DFT results

* TiSi3O8 (P3m1), on the lattice of GeSi3O8: DFT-PBEsol (remark: doubtful) average electron effective mass 4.18 m_0
* TiMoTe4 (P-6m2): rVV10 DOS near EF (about ±0.2 eV) 0.317 states/eV per atom
* tetragonal BaTiO3 (P4mm), +3.6% shear strain between [110] and [001]: GW (G₀W₀@PBE) (remark: doubtful: the cells may differ in a second way, such as a distortion that only some of them made, so their differences needn't come from the stated change) theoretical E_gap 3.71 eV; vs experiment: unstrained BaTiO3 (P4mm): band gap 3.1 eV (bulk)
* GaN (gallium(III) nitride) (P63/mmc, hexagonal): vdW-DF2 theoretical E_gap 0.92 eV; vs experiment: GaN (hexagonal, P63mc): band gap 3.36 eV (300 K)
* HgZnAsBr (R3m, rhombohedral): DFT-PBEsol crystal density 6.038 g/cc, average nearest-neighbor distance ⟨dNN⟩ 2.503 Å, cell parameter a 4.397 Å, c-axis length 20.73 Å, average distance from the Hg site to its 3 nearest neighbors 2.544 Å
* Sr2ZrTiO6 (Fm-3m): DFT (LDA) (remark: without LO-TO splitting) top zone-centre optical mode 869 cm-1
* InGa5P3As3 (Cm, monoclinic), -2.25% equibiaxial strain in (001): DFT-r2SCAN average electron effective mass 0.14 m_0
* MnNiSSe (Pmc21, orthorhombic): DFT (LDA) formation energy per atom -0.39 eV per atom
* WCu (R-3m, rhombohedral): DFT-PBEsol cell parameter a 2.680 Å, c-axis length 13.46 Å, crystal density 14.72 g/cc, average nearest-neighbor distance ⟨dNN⟩ 2.680 Å, minimum distance from W to any other atom 2.680 Å
* LiBS2 (lithium metathioborate) (R3m, rhombohedral): PBE0@PBE theoretical E_gap 2.70 eV
* ordered Mg0.25Zn0.75O (Amm2, orthorhombic), -3.6% strain along [010], no Poisson relaxation: WC theoretical E_gap 1.15 eV; vs experiment: Mg0.25Zn0.75O (alloy, P63mc): band gap 3.83 eV (film, optical absorption)
* ordered Cd0.75Hg0.25S0.5Se0.5 (Pm, monoclinic): DFT-PBE atomic volume 28.2 A^3/atom
* ordered W0.5Mo0.5Se1.75Te0.25 (P3m1, trigonal): DFT (LDA) (remark: doubtful: it includes the strain energy of another functional's geometry) formation energy per atom -0.59 eV per atom
* ordered In0.5Ga0.5S0.25Se0.75 (P3m1, trigonal), under uniaxial strain of +0.5% in the [1-100] direction: PBE+D3(BJ) elastic strain energy 0.137 meV atom⁻¹, uniaxial stress σ (positive in tension) 0.334 GPa
* rock-salt NaF (Fm-3m): DFT-PBE cell parameter a 4.716 Å, crystal density 2.659 g/cc, average nearest-neighbor distance ⟨dNN⟩ 2.358 Å, shortest Na–X distance (X in the first shell) 2.358 Å, longest Na–X distance (X = first-shell neighbor) 2.358 Å; vs experiment: a = 4.62 Å (cubic), density 2.78 g/cm³ (villiaumite)
* ordered NiSn0.75Si0.25 (Pm, monoclinic), -1.5% equibiaxial strain in (010): DFT-r2SCAN longest Si–X distance (X = first-shell neighbor) 2.471 Å, out-of-plane strain normal to (010) 2.047 %
* Zr2NO (R-3m, rhombohedral), pressure: 7.5 GPa: WC DOS near EF (about ±0.2 eV) 0.376 states/eV per atom, Fermi velocity averaged over the Fermi surface 7.619 10⁵ m/s
* CdF2 (P42/mnm): DFT-PBEsol atomic volume 15.3 A^3/atom; vs experiment: CdF2 (Fm-3m): volume 13.03 Å³/atom (diffraction)
* GeHf2N4 (P21/m, monoclinic): HSE06@PBE theoretical Eg^dir 2.821 eV
* Ba8Sb4OH2 (I4/mmm, tetragonal): DFT-PBEsol atomic volume 32.9 A^3/atom
* GeSn3S5Se3 (Pm), +1.6% biaxial strain in the (001) plane, other dimensions held: PBE+D3(BJ) (remark: doubtful: the k-points may have missed a band edge, or a crossing of bands) orientationally averaged effective hole mass (harmonic average) 0.723 m_0
* ordered Sc0.5In0.25Al0.25N (Pmmm, orthorhombic), +0.75% equibiaxial strain in (001): DFT-PBE orientationally averaged effective hole mass (harmonic average) 0.330 m_0, elastic strain energy 1.604 meV atom⁻¹, mean in-plane normal stress in the tension-positive convention 3.231 GPa
* Sn3C2Ge (P3m1): DFT-PBE atomic volume 20.4 A^3/atom
* PdFe3 (Fm-3m, cubic): DFT-PBEsol min. optical phonon freq. at Γ (imag. as negative) 204.8 cm-1
* HfTa2W2C5 (Imm2, orthorhombic): DFT-r2SCAN atomic volume 11.0 A^3/atom
* NiIr (Fd-3m): DFT-PBE (remark: doubtful: the average over energy may be far from the value at the Fermi level itself, and can even change the other way) DOS near EF (about ±0.4 eV) 1.427 states/eV per atom
* MnCo4Ni3 (P-4m2), +3% biaxial strain in the (100) plane: DFT-PBEsol DOS near EF (about ±0.2 eV) 0.984 states/eV per atom, spin polarization around the Fermi energy -44.15 %, largest local spin magnetic moment μ_spin 3.106 μ_B, mean in-plane normal stress in the tension-positive convention 6.550 GPa
* Mg2TiGeO6 (R3, rhombohedral), pressure: 10 GPa: DFT-PBEsol orientationally averaged effective hole mass (harmonic average) 1.525 m_0
* TaNbO5 (Pmc21, orthorhombic): DFT-PBE cell parameter a 3.601 Å, unit-cell edge length b 5.757 Å, c-axis length 12.05 Å, crystal density 4.705 g/cc, average nearest-neighbor distance ⟨dNN⟩ 1.864 Å, shortest Ta–X distance (X in the first shell) 1.820 Å
* ScSbSeTe2, 2D sheet, uniaxially strained by +1% along a shortest lattice vector: RPBE theoretical Eg^dir 1.012 eV
* LaY3O6 (R32), R3 order with 38% unlike pairs: DFT-PBE (remark: doubtful: it includes the strain energy of another functional's geometry) relative energy taking the R3 atomic ordering with 50% unlike-species pairs as zero 3.835 meV atom⁻¹
* hexagonal close-packed osmium: DFT-PBE (remark: without LO-TO splitting) top zone-centre optical mode 214 cm-1